crystal; symmetry; case; method; remark; result; experiment
In₈Cu₇KS₁₆; I4̄; -; r2SCANh; -; magnetic moment 0.00 μB per atom; -
Zr4AlC3; P63/mmc; dilute Sr solute; r²SCAN; -; "heat of solution of Sr 1.41 eV; heat of solution of Sr at saturation 1.41 eV; change of volume by one atom of Sr 8.3 Å³"; -
GaIr₃La₆(201̄); P2₁/m; -; r²SCAN; -; work function 2.98 eV; -
Fe₇Ta₂(133); Fmmm; -; r²SCAN; -; surface energy 2.69 J/m²; -
InCuTe₂; I4̄2d; -; TASK; -; calculated band gap 0.81 eV; band gap = 0.95 eV
Pr2GeS; R-3m; -; r²SCAN; -; volume 27.1 Å³ per atom; -
ThGeTe; I4/mmm; -; r²SCAN; -; "shear modulus 46 GPa; Young's modulus 115 GPa"; -
MnCo3Ga4; P4/mmm; (112) surface; r²SCAN; on (112), N next to Ga and Mn, H to Co and Mn; energy of NH3's fragments side by side in r2SCAN -0.65 eV; -
Sc2CSe; P63/mmc; -; HSE; -; volume 16.3 Å³ per atom; -
Zr₂HfSe₆; P3̄m1; -; r2SCAN+rVV10; -; volume 25.5 Å³ per atom; -
GaCu₃O₆; Cmmm; -; r²SCAN; -; "largest atomic moment 0.92 μB; magnetisation 0.00 T; lead of parallel spins over the best other order -56.4 meV per magnetic atom"; -
Sc₂S₃; Fddd; -; QSGW with the vertex; -; "band gap by QSGW with the vertex 2.53 eV; least direct gap by QSGW with the vertex 2.56 eV"; band gap = 2.78 eV
RuAgTe₄; P2/m; -; r²SCAN; -; magnetic moment 0.00 μB per atom; -
CsBiHgTe3; Cmcm; (010) surface; r2SCAN+rVV10; about 1.6 eV more on a face of like energy; "semilocal electron affinity 2.43 eV; semilocal ionisation energy 3.20 eV"; -
rock salt PaC; -; NSP calculation; r²SCAN; -; volume 16.4 Å³ per atom; -
GdZn; Pm-3m; (110) surface; r²SCAN; on (110), with the saddle 0.53 eV below the gas; barrier to splitting gaseous H2O in r2SCAN 0.00 eV; -